Calculated properties

[the Bethe-Salpeter equation for an X-ray absorption spectrum (on r²SCAN's bands)] BiBO3 (R-3c): σ_abs at the first O K-edge XAS peak (BSE) = 2.31 Mb
[r2SCAN] Ga3O4 (P2/m): mean atomic volume = 12 Å³ per atom
[HSE06] LaYScAlO6 (P21): formation enthalpy = -3.5 eV atom⁻¹
[r2SCAN] AgCu2PSe4 (I-42m), (101) surface plane: surface energy per unit area = 0.3 J m-2
[r2SCAN] ZrGeTe (P4/nmm): mean atomic volume = 24 Å³ per atom; vs experimental value: volume 21.42 Å³/atom (diffraction)
[r2SCAN] MgIr2Se4 (Fd-3m): formation enthalpy = -0.6 eV atom⁻¹
[r2SCAN] W2ReC3 (P-6m2), (20-23) surface plane: surface energy per unit area = 3.7 J m-2
[r²SCAN+rVV10] ordered Sn0.5Ge0.5As (R3m): total magnetic moment per atom = 0.0 Bohr magnetons per atom
[r²SCAN+D4] VW2B3 (Cmcm): calculated band gap Eg = 0.0 eV
[r2SCAN] Sr4ThRh4Ge4H5F (I-4m2): density ρ = 6.43 g/cc, cohesive energy = 4.34 eV atom⁻¹, D(EF) = 0.305 per eV per atom
[r²SCAN+rVV10] Cs2KTlF6 (Fm-3m), (110) surface: surface energy per unit area = 0.4 J m-2
[r2SCAN] Ni2Ir (Cmcm): bandwidth of hyperbolic dispersion = 0.00 eV, C* = 1, color coordinate L* = 86, red–green coordinate a* = 0.00, CIELAB yellow-blue coordinate b* = 1, minimum plasma energy over polarizations = 3.38 eV